Computed values

## monoclinic ordered Sn0.5Ge0.5S2 in P2/m, No. 10, 2D sheet, 1 layer
PBE+D3(BJ) results
calculated smallest direct gap: 1.165 eV

## trigonal Al3AsSb2 in P3m1, No. 156
GGA-PBEsol results
calculated smallest direct gap: 0.386 eV

## Hg2SeTe in P3m1, (11-20) surface, 4.4 Å film
HSEsol results
calculated smallest direct gap: 2.266 eV

## Si
HSE results
calculated smallest direct gap: 3.349 eV
observed: smallest direct gap = 3.4 eV (300 K)

## ilmenite NbLiO3, (10-11) facet, 17.3 Å film
GGA-PBE results
calculated smallest direct gap: 3.749 eV
observed: bulk NbLiO3 (R3c): smallest direct gap = 4.3 eV (single crystal, 298 K, direct transition)

## low quartz (SiO2), (0001) facet, 10.9 Å film
PBE0@PBE results
calculated smallest direct gap: 6.608 eV
observed: bulk SiO2 (P42/mnm): optical gap = 8.75 eV (single crystal, 290 K, optical absorption threshold)

## zinc-blende SiGe in F-43m, (110) surface, 15.8 Å film, hydrogen-capped
PBE+rVV10L results
calculated smallest direct gap: 0.875 eV

## InGa3P2As2 in Cm, (010) surface, 10.0 Å film
HSE06@PBE results
calculated smallest direct gap: 1.792 eV

## rhombohedral SnHfO3 (tin hafnium oxide) in R-3, No. 148, 2D sheet, 2 layers
GGA-PBE results
calculated smallest direct gap: 3.491 eV

## trigonal ordered Cd0.25Zn0.75O in P3m1, No. 156
GGA-PBE results
calculated smallest direct gap: 0.199 eV
observed: Cd0.25Zn0.75O (alloy, P63mc): band gap = 2.46 eV (film, near-band-edge luminescence)

## tetragonal ordered Hf0.5Zr0.5O2 in I-4m2, No. 119, (100) facet, 4.0 Å film
HSE06@PBE results
calculated smallest direct gap: 6.600 eV

## orthorhombic ordered Sn0.5Si0.5O2 in Cmmm, No. 65, (010) facet, 16.1 Å film
HSE06@PBE results
calculated smallest direct gap: 3.475 eV

## trigonal ordered Cd0.5Mg0.5Te in P3m1, No. 156, (11-20) facet, 4.6 Å film
HSE06@PBE results
calculated smallest direct gap: 3.241 eV

## monoclinic NbBiS2Se2 in Pm, No. 6, 2D sheet, 3 layers
HSE results
calculated smallest direct gap: 0.548 eV

## trigonal Ga2AlAs3 (gallium aluminum arsenide) in P3m1, No. 156, (11-20) facet, 8.0 Å film
HSE results
calculated smallest direct gap: 2.116 eV

## rhombohedral B2NP in R3m, No. 160
HSE06@PBE results
calculated smallest direct gap: 2.305 eV